DFT results

Formula & Space group & System & measured & Functional & Remark & Result \\
\hline
Au4SnSb & P4/mmm & - & - & HSE06 & - & near-Fermi-level density of states (DOS, window half-width ≈ 0.2 eV) 0.262 states/eV per atom \\
ordered ReAs$_{1.5}$P$_{2.5}$ & P1, no. 1 & - & - & GAM & - & E$_{form}$ 0.1 eV/atom \\
ordered Cd$_{0.5}$Zn$_{1.5}$SnO$_{4}$ & R$\bar{3}$m, no. 166 & - & - & PBEsol & doubtful: two programs disagree under PBEsol & mean phonon thermal conductivity κ$_{ph}$ at a temperature of 300 K 5.767 W/mK; lattice thermal conductivity perpendicular to the c axis at 300 K 5.830 W/mK; lattice thermal conductivity κ$_{L}$ along c at 300 K 5.640 W/mK; orientation-averaged phonon thermal conductivity at 300 K for isotopically pure material 5.824 W/mK \\
pyrite-type PbO$_{2}$ & - & - & PbO2 (P42/mnm): highest zone-centre phonon = 653 cm⁻¹ (Raman) & LDA & without LO-TO splitting & top zone-centre optical mode 556 1/cm \\
ordered Cd$_{0.75}$Zn$_{0.25}$Se & Cm, no. 8 & - & - & r2SCAN+D3(BJ) & - & hole effective mass m$_{h}$* harmonically averaged over directions 0.303 mₑ \\
Ta4ZrRh & P4/mmm & - & - & r2SCAN & - & ρ$_{ph}$(300 K) in the ab plane 34.59 μΩ·cm; phonon contribution to the c-axis resistivity at 300 K 71.52 μΩ·cm; λ$_{ep}$ 0.981; mean free path of electrons at 300 K 2.353 nm \\
Co2Ga2Ge & P-3m1 & - & - & HSE12 & - & lowest optical phonon frequency at Γ (imaginary shown as negative) 150.9 1/cm \\
Mn-Ni-Ga compound MnNi$_{4}$Ga$_{3}$ & R$\bar{3}$m, no. 166 & - & - & PBEsol & - & E$_{form}$ -0.3 eV/atom \\
scheelite-type ScVO$_{4}$ & I4$_{1}$/a, no. 88 & +1.5% biaxial strain in the (001) plane, other dimensions held & - & r2SCAN+D3(BJ) & - & total (electronic + ionic) dielectric constant 24 \\
lead sulfide PbS$_{2}$ & I4/mcm, no. 140 & - & - & N12 & without LO-TO splitting & top zone-centre optical mode 499 1/cm \\
cadmium tin telluride Cd$_{3}$SnTe$_{4}$ & I$\bar{4}$2m, no. 121 & - & - & HSE06 & - & theoretical band gap E$_{g}$ 1.2 eV \\
KRbSiF$_{2}$Cl$_{4}$ & Cm, no. 8 & - & - & PBEsol & - & E$_{form}$ -2.1 eV/atom \\